First-principles data

According to r2SCAN, K₃AlF₆ [No. 139] has a computed band gap of 6.47 eV. At the r2SCAN0 level, SrTa₂O₆ [No. 123] shows a computed band gap of 4.66 eV. As measured, SrTa2O6 (orthorhombic, Pnma) has a band gap of 4.4 eV. At the LDA level, CuPtO3 [Cmmm] shows a computed band gap of 0.00 eV. According to HSE06, RbIBr₂ [No. 166] (using the KIBr₂ cell parameters) has a computed band gap of 2.99 eV. At the HSE06 level, Hg2MgTe3 [P-3m1] shows a computed band gap of 0.00 eV. According to PBEsol, TiMoNiAl₅ [No. 3] has a computed band gap of 0.00 eV. According to r2SCAN, Fe₅Pt₄Co [No. 123] has a computed band gap of 0.00 eV. According to HSE06, FeCoB₂ [No. 11] (P21/m site ordering, fraction of unlike pairs = 60%) has a computed band gap of 0.00 eV. According to DD-r2SCANH, Li₃TaO₄ [No. 31] (7.5 GPa) has a computed band gap of 6.86 eV. When Li3TaO4 (alloy, Fm-3m) at ambient pressure is measured, the band gap is 4.65 eV. According to HSE06, PbCO3 [Pmmn] (on the lattice of BaCO3) has a computed band gap of 4.78 eV. Experimentally, unstrained PbCO3 (Pnma) has a band gap of 4.4 eV. According to SCAN, ZnGa2S4 [Fd-3m] has a computed band gap of 1.72 eV. At the ωB97X level, Ba₂PbZr₃O₉ [No. 5] shows a computed band gap of 9.69 eV.